## MnS2 (Fd-3m)
MACE-MPA-0 (machine-learned potential) results
V/N: 19 Å³ per atom
observed: MnS2 (Pa-3): volume = 18.76 Å³/atom (diffraction)